DFT results

compound & symmetry & case & theory & remark & result & experiment \\
\hline
TaSmO4 & P2/c & - & r²SCAN & - & mean atomic volume 13 A^3/atom & - \\
PrPdPb & P-62m & (11-21) surface & r²SCAN & - & specific surface energy 0.9 J m⁻² & - \\
Hf3SiC2 & P63/mmc & - & r²SCAN & - & ΔH_f -1.0 eV per atom & - \\
TlBrF & P4/mbm & (001) facet & r2SCAN+rVV10 & may be polar & specific surface energy 0.6 J m⁻² & - \\
Sn3Ti5O & P63/mcm & - & r²SCAN & - & theoretical electronic band gap 0.0 eV & - \\
LaNi2Si & R-3m & - & r²SCAN & - & mean atomic volume 17 A^3/atom & volume = 17.63 Å³/atom (293 K, diffraction) \\
SnBa2Te3 & C2/c & neutral Te monovacancy (V_Te) & r2SCAN+rVV10 & - & total magnetic moment change ΔM upon vacancy formation 0.00 μB & - \\
Mg3SrSiN4 & I41/a & (101) facet & r²SCAN & - & specific surface energy 1.7 J m⁻² & - \\
LiNi4Cu7 & P-1 & (101) surface, no spin & RPBE & - & specific surface energy 1.3 J m⁻² & - \\
ScGe2 & Cmcm & (130) facet & r²SCAN & - & vacuum work function 4.2 eV & - \\
Bi3O2S3 & I4/mmm & Mg at an interstitial site (Mg_i) & r2SCAN+rVV10, against HSE06's band edges & - & E_C − E_D 0.02 eV; deepest defect level measured from the nearest band edge 0.26 eV & - \\
Ni3Cu2Li5O10 & P-1 & - & r²SCAN & - & bulk modulus B 135 GPa & - \\
Sn5Te6 & C2/m & (110) facet & r2SCAN+rVV10 & - & specific surface energy 0.3 J m⁻² & - \\
Bi5AuSr8 & I-4 & - & r2SCAN+rVV10 & - & magnetic moment 0.0 μB/atom & - \\
Sc16Al47Si & I4/mmm & (100) surface & r²SCAN & - & specific surface energy 1.5 J m⁻² & - \\
δ′-Ti2N & - & - & r²SCAN & −0.46 eV on another face & atomic chlorine adsorption energy minus OH adsorption energy from the r²SCAN meta-GGA -0.68 eV & - \\